Simulation summary

## AuSn in P6̄m2, no. 187, in the AuAl lattice
LAK results
remark: doubtful
average Fermi velocity: 9.925 10⁵ m/s

## ordered Hf₀.₅Zr₀.₅STe in P3̄m1, no. 164, biaxial ε∥ = +1.5%, (0001) plane
vdW-DF results
remark: without LO-TO splitting
highest phonon wavenumber at q = 0 (without LO–TO splitting): 280 cm^-1

## SnSi₅C₆ in P3m1, no. 156
ωB97X results
calculated E_gap: 6.51 eV

## MgNi3B in Pm-3m
r2SCAN meta-GGA results
λ: 0.786
electronic mean free path at room temperature: 2.562 nm

## TaTiN₂ in Pmc2₁, no. 26
PET-OMAD-S (machine-learned potential) results
bulk elastic modulus: 219 GPa

## ordered Zr₃Ga₀.₅Al₀.₅ in P6̄m2, no. 187
PET-OMat-S (machine-learned potential) results
second-order elastic constant C44: 54.96 GPa
Poisson's ratio νH in the Hill approximation: 0.294
polycrystalline longitudinal elastic wave velocity vl: 4.990 km s⁻¹
S-wave velocity of the polycrystalline material: 2.694 km s⁻¹
Debye temperature (elastic): 324.6 K

## TiCoAgCu in P4mm, at 4 GPa
OFR2 results
average DOS within approximately ±0.2 eV of the Fermi level: 0.893 states/eV per atom
average Fermi velocity: 2.220 10⁵ m/s

## Li4NBr in R-3m
DD-RSH-CAM results
calculated E_gap: 3.62 eV

## VAu in P2/m, no. 10
HSE06 hybrid DFT results
calculated E_gap: 0.00 eV

## Na₂InScSeS₃ in Pm, no. 6
MACE-MPA-0 (machine-learned potential) results
remark: without LO-TO splitting
highest phonon wavenumber at q = 0 (without LO–TO splitting): 280 cm^-1

## ZnIn₂SnN₄ in I4̄, no. 82
r2SCAN meta-GGA results
atomic volume: 14.6 Å³/atom

## Mg₃Ca in P6₃/mmc, no. 194, in the Mg₃Y lattice
vdW-DF-cx results
calculated E_gap: 0.00 eV

## Ba₂CuSi in R3m, no. 160
AM05 results
E_f: -0.27 eV atom⁻¹

## ZrNbAs in I4/mmm, no. 139, biaxial ε∥ = +0.8%, (001) plane
PET-OMAD-S (machine-learned potential) results
energy relative to the unstrained structure: 1.806 meV atom⁻¹
mean in-plane normal stress in the tension-positive convention: 1.974 GPa

## anatase-type TaNO, biaxial ε∥ = -1.5%, (001) plane
PET-OMAD-S (machine-learned potential) results
atomic volume: 12.9 Å³/atom
observed: unstrained TaNO (P21/c): volume 10.76 Å³/atom (diffraction)

## CrAgSe4 in P2/m
DFT-LDA results
magnetic moment: 0.00 μB/atom

## 1T-HfS₂ in P3̄m1, no. 164
G0W0+BSE results
EB of the lowest-lying direct exciton: 0.247 eV
excitation energy of the lowest-lying bright excitonic state: 2.791 eV
index of refraction at 589 nm (excitons included): 3.211
observed: refractive index 2.49

## AuInTe2 in P1
SevenNet-0+D3(BJ) (machine-learned potential) results
Hill shear modulus: 6.86 GPa
polycrystalline Young's modulus (Hill): 19.25 GPa
ω_max(Γ) of the simulation cell: 161.1 cm^-1
Poisson's ratio νH in the Hill approximation: 0.403

## TiPt₂Se₆ in P3̄m1, no. 164, P = 4 GPa
r2SCAN meta-GGA results
average DOS within approximately ±0.2 eV of the Fermi level: 0.235 states/eV per atom

## SrGa₂Al₄ in Cmmm, no. 65
TM results
average DOS within approximately ±0.2 eV of the Fermi level: 0.458 states/eV per atom

## Ca₂ScNbO₆ in Fm3̄m, no. 225
N12 results
lowest q = 0 optical phonon frequency ν_opt (minus sign if imaginary): -226.8 cm^-1

## SrAuH₃ in R3m, no. 160, in the BaAuH₃ lattice
HSE12s results
calculated minimum direct energy gap: 3.375 eV

## A-type Y₂O₃, under +3.6% shear between [0001] and [112̄0]
r²SCAN+D3(BJ) results
lowest q = 0 optical phonon frequency ν_opt (minus sign if imaginary): 141.7 cm^-1
average high-frequency dielectric constant: 4.120
long-wavelength index of refraction (isotropic average): 2.030
observed: unstrained Y2O3 (Ia-3): electronic permittivity 3.7 (from n squared), refractive index 1.92 (average index)

## TiMoAl₄ in Amm2, no. 38
r2SCAN meta-GGA results
ρ_calc: 4.560 g/cc
average nearest-neighbor distance: 2.670 Å
length of lattice vector a: 3.917 Å
unit-cell edge length b: 3.868 Å
lattice parameter c: 12.10 Å
⟨d⟩ from the Mo site to its 12 NNs: 2.800 Å

## Rb3Na3As2 in R-3m
r2SCAN meta-GGA results
ω_max(Γ) of the simulation cell: 278.9 cm^-1

## Ta₂VN₃ in P6₃/mmc, no. 194
DFT-LDA results
average DOS within approximately ±0.4 eV of the Fermi level: 0.369 states/eV per atom

## ZrTa2Si2 in P4/mbm
rVV10 results
calculated E_gap: 0.00 eV

## NaLiMgS2 in P3m1
PET-OMat-S (machine-learned potential) results
second-order elastic constant C44: 17.11 GPa
Poisson's ratio νH in the Hill approximation: 0.266
polycrystalline longitudinal elastic wave velocity vl: 5.645 km s⁻¹
S-wave velocity of the polycrystalline material: 3.187 km s⁻¹
Debye temperature (elastic): 389.6 K

## Nb₁₁Ni in Immm, no. 71
SevenNet-0 (machine-learned potential) results
E_f: -0.01 eV atom⁻¹

## TaNbAsBi in Pmm2, no. 25
HSE06 hybrid DFT results
remark: without LO-TO splitting
highest phonon wavenumber at q = 0 (without LO–TO splitting): 260 cm^-1

## rock-salt BaO in Fm-3m, at 8 GPa
DFT-LDA results
average high-frequency dielectric constant: 4.370
long-wavelength index of refraction (isotropic average): 2.090
Δn (ne − no): 0.000
observed: BaO (rock-salt, Fm-3m) at ambient pressure: refractive index 1.98 (at 589 nm); BaO (rocksalt, Fm-3m) at ambient pressure: electronic permittivity 3.83

## MnIrPtAu in Pmmm
DFT (PBEsol) results
remark: not the ground state
average DOS within approximately ±0.2 eV of the Fermi level: 0.987 states/eV per atom
average Fermi velocity: 3.246 10⁵ m/s
spin polarisation in the vicinity of the Fermi level: 37.43 %
Hill shear modulus: 94.14 GPa
polycrystalline Young's modulus (Hill): 249.7 GPa
maximum local spin moment: 3.614 Bohr magnetons